r²SCAN+rVV10 run on AuGaS5Zn3 in No. 1, (03-1) slab (remark: a learned potential puts a cut that couldn't be used 0.08 J/m² lower) finished: CBM depth below vacuum (semi-local functional) = 4.12 eV, depth of the valence band maximum below the vacuum level in semilocal DFT = 5.88 eV
r²SCAN+rVV10 run on cesium silver bismuth chloride double perovskite in No. 225, (111) slab (remark: about 0.7 eV less on a face of like energy) finished: CBM depth below vacuum (semi-local functional) = 3.37 eV, depth of the valence band maximum below the vacuum level in semilocal DFT = 5.49 eV [experiment: Cs2AgBiCl6 (Fm-3m): ionisation energy = 6 eV (film, UPS)]
r²SCAN+U run on Mg3NiO4 in No. 221, (100) slab (remark: from the mean of two faces 0.4 eV apart) finished: CBM depth below vacuum (semi-local functional) = 1.36 eV, depth of the valence band maximum below the vacuum level in semilocal DFT = 5.26 eV
r2SCAN meta-GGA run on barium chlorate in No. 43, (010) slab finished: CBM depth below vacuum (semi-local functional) = 1.48 eV, depth of the valence band maximum below the vacuum level in semilocal DFT = 7.51 eV
r²SCAN+rVV10 run on MgNaSb in No. 129, (001) slab finished: CBM depth below vacuum (semi-local functional) = 1.76 eV, depth of the valence band maximum below the vacuum level in semilocal DFT = 3.21 eV
r²SCAN+rVV10 run on CaNd2Te4 in No. 122, (100) slab (remark: 4f levels left out) finished: CBM depth below vacuum (semi-local functional) = 3.21 eV, depth of the valence band maximum below the vacuum level in semilocal DFT = 4.59 eV
r²SCAN+rVV10 run on As2LaLi3 in No. 164, (0001) slab (remark: about 0.5 eV more on a face of like energy) finished: CBM depth below vacuum (semi-local functional) = 2.67 eV, depth of the valence band maximum below the vacuum level in semilocal DFT = 3.30 eV
r²SCAN+rVV10 run on Ga2GeSe in No. 122, (110) slab finished: CBM depth below vacuum (semi-local functional) = 4.22 eV, depth of the valence band maximum below the vacuum level in semilocal DFT = 5.11 eV
r²SCAN+rVV10 run on CaBiO2Cl in P21/m, (100) surface finished: CBM depth below vacuum (semi-local functional) = 2.73 eV, depth of the valence band maximum below the vacuum level in semilocal DFT = 6.64 eV
r²SCAN+rVV10 run on Ba2O3Pd in No. 71, (001) slab finished: CBM depth below vacuum (semi-local functional) = 2.11 eV, depth of the valence band maximum below the vacuum level in semilocal DFT = 2.39 eV
r²SCAN+rVV10 run on AlAsIn2Se3 in No. 8, (010) slab finished: CBM depth below vacuum (semi-local functional) = 4.48 eV, depth of the valence band maximum below the vacuum level in semilocal DFT = 5.53 eV
r²SCAN+rVV10 run on Zn2NBr in Pna21, (100) surface (remark: a learned potential puts a cut that couldn't be used 0.06 J/m² lower) finished: CBM depth below vacuum (semi-local functional) = 4.22 eV, depth of the valence band maximum below the vacuum level in semilocal DFT = 6.71 eV